formula  space group  case  functional  computed bandgap energy [eV]  experiment
Hf2N2S  P-3m1, #164  under 12 GPa  LDA  0.75  -
rock-salt KBr  Fm-3m  -  r²SCAN  5.02  band gap 7.6 eV
GeSiC2  P-4m2  -1% biaxial strain in the (100) plane  GGA-PBEsol  1.34  -
c-BN  -  under 4 GPa  GW (G₀W₀@PBE)  6.16  BN (zincblende, F-43m) at ambient pressure: band gap 6.4 eV (300 K, indirect)
rhombohedral LaAlO3  R-3c  at 12 GPa  BLYP  3.94  LaAlO3 (R-3c) at ambient pressure: band gap 5.6 eV (single crystal, optical measurement)
SrGaGeH  P3m1, #156  -  GW (G₀W₀@PBE)  0.87  -
Ga2S3  R-3c, #167  -  PBE0@PBE  2.19  Ga2S3 (monoclinic, Cc): band gap 3.05 eV (single crystal, 300 K, thermoreflectance)
wurtzite AlN  P63mc  -0.75% uniaxial strain along [11-20]  rSCAN  5.02  unstrained AlN (2H, P63mc): band gap 6.2 eV (direct)